DFT results

With HSE06@PBE, we obtain for O2Si [#62] (8 GPa) a theoretical direct band gap of 8.111 eV. In the lab, O2Si (P42/mnm) at ambient pressure shows an optical gap of 8.75 eV (single crystal, 290 K, optical absorption threshold).
Calculations on cubic O3SrTi [#221] with PBEsol0 yield a theoretical direct band gap of 4.379 eV. In the lab, it shows a smallest direct gap of 3.77 eV (cubic perovskite, single crystal, 300 K, spectroscopic ellipsometry).
With PBEsol, we obtain for NbO3Rb [#38] (in the unit cell of KNbO3) a theoretical direct band gap of 2.568 eV.
With PBE, we obtain for O4TaY [#115] a theoretical direct band gap of 2.917 eV. Experiment gives O4TaY (C2/c) a band gap of 5.0 eV (transmittance).
With PBE+D3, we obtain for Sb2Se3 [#62] (under uniaxial strain of +1.5% in the [010] direction) a theoretical direct band gap of 0.726 eV. Experiment gives unstrained Sb2Se3 (orthorhombic, Pnma) a smallest direct gap of 1.17 eV (298 K).
Calculations on Ag2CO3 [P63/mmc] with mBJ yield a theoretical direct band gap of 2.698 eV.
With r2SCAN, we obtain for CdZn3S2Se2 [R3m] a theoretical direct band gap of 1.792 eV.
With PBE+D3(BJ), we obtain for As2Se3 [#12] a theoretical direct band gap of 0.651 eV. Measurements on As2Se3 (phase not stated) find a smallest direct gap of 2.0 eV (single crystal, 300 K, optical absorption).
Calculations on O6Pb2SnZr [#38] (3 GPa) with PBE0@PBE yield a theoretical direct band gap of 4.484 eV.
Calculations on BeCd3S2Se2 [#156] with GW (G0W0@PBEsol) yield a theoretical direct band gap of 1.672 eV.
Calculations on Rb2PtCl4 [P4/mmm] with PBE yield a theoretical direct band gap of 1.991 eV.
Calculations on beta-Ge3N4 with HSEsol yield a theoretical direct band gap of 3.639 eV.
With HSE06@PBE, we obtain for HgZnS2 [Cm] (+0.8% biaxial strain in the (001) plane) a theoretical direct band gap of 1.457 eV.
Calculations on AlB5N6 [#146] (under uniaxial strain of -1% in the [0001] direction) with HSE06@PBE yield a theoretical direct band gap of 7.120 eV.
Calculations on ordered Cd0.5Zn0.5Ga2O4 [#12] (under biaxial strain of +1% in the (001) plane, other dimensions fixed) with PBE+D3(BJ) yield a theoretical direct band gap of 0.621 eV.
Calculations on Cu2O [#224] (under uniaxial strain of +3% in the [111] direction) with GW (G0W0@LDA) yield a theoretical direct band gap of 1.319 eV. Experiment gives unstrained Cu2O (Pn-3m) a band gap of 2.1 eV (direct).
Calculations on ordered MoS1.5Se0.5 [#156] (under uniaxial strain of -3% in the [0001] direction) with PBE0@PBE yield a theoretical direct band gap of 2.425 eV.
Calculations on berlinite (AlPO4) [P3121] (at 10 GPa) with r2SCANh yield a theoretical direct band gap of 7.947 eV.
With GW (G0W0@PBEsol), we obtain for h-MgO [P63/mmc] a theoretical direct band gap of 5.679 eV. As measured, MgO (Fm-3m) has a band gap of 7.83 eV.
Calculations on B6N5P [Cm] (-1% biaxial strain in the (010) plane) with PBEsol yield a theoretical direct band gap of 2.010 eV.
Calculations on ordered Ge0.375Si0.625 [#160] with PBEsol yield a theoretical direct band gap of 0.874 eV.
With GW (G0W0@PBE), we obtain for ScNbO4 [P-4m2] (at 9 GPa) a theoretical direct band gap of 3.412 eV. Experiment gives ScNbO4 (monoclinic wolframite-type, P2/c) at ambient pressure a band gap of 4.8 eV (powder, UV-vis diffuse reflectance).
Calculations on a two-dimensional (2D) nanosheet of BiInSnTe4 (in-plane ε_xx = ε_yy = -0.75%) with HSE06@PBE yield a theoretical direct band gap of 1.008 eV.
Calculations on ordered Sn0.25Si0.75O2 [#71] with r2SCAN+D3(BJ) yield a theoretical direct band gap of 4.661 eV.